DFT results

wurtzite ZnO (space group P6_3mc) was studied in r2SCAN + Boltzmann transport (3- and 4-phonon and isotope scattering) (remark: not checked against measurements), where its phonon thermal conductivity normal to the c-axis at 300 K equals 46.5 W m-1 K-1 and its lattice contribution to the thermal conductivity in the c direction at 300 K equals 51.2 W m-1 K-1. Experiment gives it a thermal conductivity of 55 W/(m K) (along c, 295 K, time-domain thermoreflectance).

Within HSE06 (partly with r2SCAN force constants) + T-matrix and Boltzmann transport, lead substituting for aluminum (Pb(Al)) in wurtzite AlN (space group P6_3mc) (charge +1, no free-carrier scattering, 1e20 defects/cm³, averaged over directions) (remark: the same calculation in r2SCAN missed its lab check on dopants that give free carriers; the defect's scattering is probably a little low; from a small supercell, whose images affect the defect strongly) is found to have a lattice thermal conductivity κL at 300 K including only the force-constant perturbation of the defect of 240 W m-1 K-1.

Zinc substituting for carbon (Zn(C)) in 4H-SiC (space group P6_3mc) (4H polytype, hexagonal (h) C site, neutral, 2 unpaired electrons, averaged over directions) was studied in r2SCAN + T-matrix and Boltzmann transport (remark: this method missed its lab check; leaves out scattering by the defect's spin or reorientation; may not be converged in the phonon mesh; rough, as it's largely extrapolated to long waves), where its phononic thermal conductivity at 300 K with 1 × 10²¹ defects per cubic centimetre equals 44.5 W m-1 K-1.

Tin substituting for phosphorus (Sn(P)) in zinc-blende InP (space group F-43m) (charge -1, no free-carrier scattering) was studied in PBEsol (partly with r2SCAN force constants) + T-matrix and Boltzmann transport (remark: the same calculation in r2SCAN missed its lab check on dopants that give free carriers; the defect's scattering is probably a little low), where its kL (300 K, defect conc. 1e17 cm⁻³) equals 50.7 W m-1 K-1, its phonon thermal conductivity at 300 K and a defect density of 1 × 10¹⁸ cm⁻³ equals 47.7 W m-1 K-1, its kL (300 K, defect conc. 1e19 cm⁻³) equals 36.3 W m-1 K-1, its lattice contribution to the thermal conductivity at 300 K with 1 × 10²⁰ defects per cm³ equals 20.9 W m-1 K-1 and its phononic thermal conductivity at 300 K with 1 × 10²¹ defects per cubic centimetre equals 10.4 W m-1 K-1.

Within PBEsol (partly with r2SCAN force constants) + T-matrix and Boltzmann transport, silicon substituting for boron (Si(B)) in cubic BAs (charge +1, no free-carrier scattering) (remark: the same calculation in r2SCAN missed its lab check on dopants that give free carriers) is found to have a kL (300 K, defect conc. 1e17 cm⁻³) of 1240 W m-1 K-1, a phonon thermal conductivity at 300 K and a defect density of 1 × 10¹⁸ cm⁻³ of 1160 W m-1 K-1, a kL (300 K, defect conc. 1e19 cm⁻³) of 748 W m-1 K-1, a lattice contribution to the thermal conductivity at 300 K with 1 × 10²⁰ defects per cm³ of 281 W m-1 K-1 and a phononic thermal conductivity at 300 K with 1 × 10²¹ defects per cubic centimetre of 103 W m-1 K-1.

Within HSE06 (partly with r2SCAN force constants) + T-matrix and Boltzmann transport, barium substituting for gallium (Ba(Ga)) in α-GaN (charge -1, no free-carrier scattering, 1e20 defects/cm³, averaged over directions) (remark: the same calculation in r2SCAN missed its lab check on dopants that give free carriers; the defect's scattering is probably a little low; from a small supercell, whose images affect the defect strongly) is found to have a lattice thermal conductivity κL at 300 K including only the force-constant perturbation of the defect of 95.8 W m-1 K-1.

Within r2SCAN + T-matrix and Boltzmann transport, vanadium substituting for indium in ZnInGaO4 (space group R3m) (ordered model, charge +2, no free-carrier scattering, 1e20 defects/cm³) (remark: this method missed its lab check on dopants that give free carriers; the defect's scattering is probably a little low; the change in the bonds probably reaches beyond the atoms calculated; the real, disordered material conducts heat much less well) is found to have a phonon thermal conductivity normal to the c-axis at 300 K of 20.0 W m-1 K-1 and a lattice contribution to the thermal conductivity in the c direction at 300 K of 16.2 W m-1 K-1.

Within PBEsol (partly with r2SCAN force constants) + T-matrix and Boltzmann transport, phosphorus substituting for gallium (P(Ga)) in zinc-blende GaAs (space group F-43m) (charge +2, no free-carrier scattering, 1e20 defects/cm³) (remark: the same calculation in r2SCAN missed its lab check on dopants that give free carriers; the defect's scattering is probably a little low) is found to have a κL (300 K, boundary MFP 20 nm) of 5.04 W m-1 K-1, a κL (300 K, boundary MFP 100 nm) of 10.4 W m-1 K-1 and a κL (300 K, boundary MFP 1000 nm) of 19.6 W m-1 K-1.

Mg on Hf's site in monoclinic HfO2 (space group P21/c) (charge -2, no free-carrier scattering, 1e20 defects/cm³, averaged over directions) was studied in r2SCAN + T-matrix and Boltzmann transport (remark: this method missed its lab check on dopants that give free carriers; the defect's scattering is probably a little low; the host's anharmonic force constants fit less well than usual), where its lattice thermal conductivity κL at 300 K including only the force-constant perturbation of the defect equals 10.0 W m-1 K-1.

Within r2SCAN + T-matrix and Boltzmann transport, C on Si's site in diamond cubic Si (space group Fd-3m) (neutral, 1e20 defects/cm³) (remark: this method missed its lab check) is found to have a κL (300 K, boundary MFP 20 nm) of 14.3 W m-1 K-1, a κL (300 K, boundary MFP 100 nm) of 30.6 W m-1 K-1 and a κL (300 K, boundary MFP 1000 nm) of 59.6 W m-1 K-1.

Within r2SCAN + T-matrix and Boltzmann transport, carbon substituting for boron (C(B)) in zinc-blende BN (neutral, 1 unpaired electron) (remark: this method missed its lab check; leaves out scattering by the defect's spin or reorientation) is found to have a kL (300 K, defect conc. 1e17 cm⁻³) of 814 W m-1 K-1, a phonon thermal conductivity at 300 K and a defect density of 1 × 10¹⁸ cm⁻³ of 810 W m-1 K-1, a kL (300 K, defect conc. 1e19 cm⁻³) of 773 W m-1 K-1, a lattice contribution to the thermal conductivity at 300 K with 1 × 10²⁰ defects per cm³ of 579 W m-1 K-1 and a phononic thermal conductivity at 300 K with 1 × 10²¹ defects per cubic centimetre of 283 W m-1 K-1.

Arsenic substituting for gallium (As(Ga)) in beta-Ga2O3 (space group C2/m) (octahedral Ga site, charge +2, no free-carrier scattering, 1e20 defects/cm³, averaged over directions) was studied in PBEsol (partly with r2SCAN force constants) + T-matrix and Boltzmann transport (remark: the same calculation in r2SCAN missed its lab check on dopants that give free carriers; the defect's scattering is probably a little low), where its κL (300 K, boundary MFP 20 nm) equals 5.39 W m-1 K-1, its κL (300 K, boundary MFP 100 nm) equals 8.67 W m-1 K-1 and its κL (300 K, boundary MFP 1000 nm) equals 13.1 W m-1 K-1.